O$_{2}$Si (No. 51), F-on-O substitution (F$_\text{O}$) (site 2 of 4), 1 in every 24 substituted by BLYP (remark: doubtful: the cell's symmetry or starting geometry may have kept it from a lower structure) => maximum spin magnetic moment on a single atom 0.131 μ_B
Hf$_{2}$Se$_{3}$TaTe$_{3}$ (No. 156), neutral antisite Se on the Te sublattice (Se$_\text{Te}$) (site 3 of 3), 36-atom supercell by HSE06+D3(BJ) => N(E) within ~0.4 eV of E$_{F}$ 0.282 states/eV per atom
α-TeO2 (P41212), Pd substituting for Te, 1 in 8 by RS-DDH (remark: doubtful) => computed largest energy gap near the Fermi level 2.070 eV [observed: TeO2 (P41212): optical gap = 3.69 eV (from a Tauc plot for an indirect gap, at room temperature, by diffuse reflectance, on a powder)]
Dion–Jacobson phase CsNb$_{3}$O$_{10}$Sr$_{2}$, Ta-on-Nb substitution (Ta$_\text{Nb}$) (6-fold site), 1 in every 6 substituted by vdW-DF3-opt2 => computed largest energy gap near the Fermi level 1.802 eV, computed ε(lowest unoccupied) − ε(highest occupied) 1.802 eV